Calculated properties

Q: What does TM give for CaPdPO6 [P312, No. 149] ((0001)-plane biaxial strain: -2.4%)?
A: The calculated Eg is 0.0 eV.

Q: What does optB88-vdW give for C14H18Cu2Cl4N2 [C2/m, No. 12] (cell parameters taken from C14H18Au2Cl4N2)?
A: The calculated Eg is 0.3 eV.

Task: estimate the DD-r2SCANH result for AsNO [I212121] (on the lattice of PNO).
Answer: calculated Eg 5.5 eV

Task: estimate the DFT-LDA result for MnAl [Pm-3m, No. 221] ((110)-plane biaxial strain: -0.5%).
Answer: calculated Eg 0.0 eV

Q: What does HSE06 hybrid DFT give for CaYLi2Pb2 [P-3m1]?
A: The calculated Eg is 0.0 eV.

Q: What does rev-vdW-DF2 give for Ti2VW3 [P4/mmm, No. 123]?
A: The calculated Eg is 0.0 eV.

Q: What does HSE06 hybrid DFT give for Sn4GeTe5 [I4/mmm, No. 139] (uniaxial strain ε = -1.5% along [001])?
A: The calculated Eg is 0.2 eV.

Task: estimate the SCAN result for La4InSnGe4 [P4/m, No. 83].
Answer: calculated Eg 0.0 eV

Q: What does HSE06 hybrid DFT give for Cs4ZnCdSb2H2 [Pm, No. 6] (uniaxial strain ε = +1% along [001])?
A: The calculated Eg is 1.9 eV.

Task: estimate the HSE06 hybrid DFT result for PtAu2AgIn2 [R3m, No. 160].
Answer: calculated Eg 0.0 eV

Task: estimate the HSE06 hybrid DFT result for InAl2As2Sb [Cm, No. 8] (cell parameters taken from InAl2P2Sb).
Answer: calculated Eg 1.7 eV

Task: estimate the DD-RSH-CAM result for C6H4BrNO [P21, No. 4] (P = 3 GPa).
Answer: calculated Eg 3.8 eV

Task: estimate the GGA-PBEsol result for Ag2SiO3 [P212121, No. 19] (uniaxial strain ε = +1.6% along [010]).
Answer: calculated Eg 0.6 eV

Task: estimate the HSE06 hybrid DFT result for TiC [P-6m2] (on the lattice of WC).
Answer: calculated Eg 0.0 eV

Q: What does HSEsol give for β-SnS [Cmcm, No. 63] (uniaxial strain ε = -1.6% along [010])?
A: The calculated Eg is 0.6 eV.
Measurements on unstrained SnS (alpha-SnS, orthorhombic Pnma) find a band gap of 1.05 eV.

Task: estimate the GGA-PBEsol result for Fe4PdPtB4 [P4/m] (spins ferromagnetic).
Answer: calculated Eg 0.0 eV

Task: estimate the GGA-PBEsol result for WGe2 [I4/mmm, No. 139] ((001)-plane biaxial strain: +2.4%).
Answer: calculated Eg 0.0 eV

Task: estimate the HSE06 hybrid DFT result for Si3GeC2 [Cmc21] (+1% uniaxial strain along [100]).
Answer: calculated Eg 1.7 eV

Q: What does DD-r2SCANH give for MgLi2GeS4 [I-42m, No. 121] (cell parameters taken from MgLi2SnS4)?
A: The calculated Eg is 4.4 eV.

Task: estimate the rVV10 result for F [Cmce, No. 64] (P = 4 GPa).
Answer: calculated Eg 2.4 eV

Q: What does HSE06 hybrid DFT give for RbLa2TlSe4 [P-6m2, No. 187]?
A: The calculated Eg is 2.7 eV.

Q: What does PBEsol+DMFT give for W2CoPd4Cu [P4/mmm]?
A: The calculated Eg is 0.0 eV.

Q: What does HSEsol give for Sc6As4TeS [C2/m, No. 12] (uniaxial strain ε = -1% along [001])?
A: The calculated Eg is 0.0 eV.

Q: What does r2SCAN meta-GGA give for PbCd2STe2 [Imm2] (+1% biaxial strain in the (001) plane)?
A: The calculated Eg is 1.3 eV.

Q: What does r2SCAN+D3(BJ)-ATM give for AgSbS16F6 [C2/c, No. 15]?
A: The calculated Eg is 2.9 eV.

Task: estimate the HSE06 hybrid DFT result for rock-salt ZnS ((001)-plane biaxial strain: -1.6%) (remark: doubtful).
Answer: calculated Eg 0.6 eV
Measurements on unstrained ZnS (sphalerite, F-43m) find a band gap of 3.6 eV.

Q: What does r2SCAN meta-GGA give for AlGaNb2O8 [Cm, No. 8]?
A: The calculated Eg is 3.9 eV.

Q: What does HSE06 hybrid DFT give for In4BiAs2 [P1, No. 1]?
A: The calculated Eg is 0.0 eV.

Q: What does GGA-PBEsol give for Ta2WSiC4 [P3m1, No. 156]?
A: The calculated Eg is 0.0 eV.

Q: What does HSE06 hybrid DFT give for Fe4Pt3Pd2 [C2/m, No. 12]?
A: The calculated Eg is 0.0 eV.

Task: estimate the rev-vdW-DF2 result for SnS2 [R-3m, No. 166] (+1.5% biaxial strain in (10-10), no Poisson relaxation).
Answer: calculated Eg 1.1 eV
Measurements on unstrained SnS2 (hexagonal, P-3m1) find a band gap of 2.3 eV.

Task: estimate the r2SCAN+D3(BJ) result for C42H24N16S2 [P-1, No. 2].
Answer: calculated Eg 0.0 eV